Simulation summary

| Crystal | Space group | Case | Theory | Result | measured |
|---|---|---|---|---|---|
| hexagonal MgO | P6₃mc, #186 | - | GGA-PBEsol | volume 12 Å³/atom | MgO (Fm-3m): volume = 9.34 Å³/atom (diffraction) |
| monoclinic PbCdSn₂Se₄ | C2/m, #12 | biaxially strained by +1.5% in the (010) plane | HSE | theoretical E_gap 0.7 eV | - |